Ir5Sc2B3 in P4/mbm, No. 127, spin polarization neglected | r2SCAN meta-GGA | formation energy -0.7 eV per atom
CrSi in P213 | r2SCAN meta-GGA | volume 12 Å³ per atom [observed: volume = 12.33 Å³/atom (diffraction)]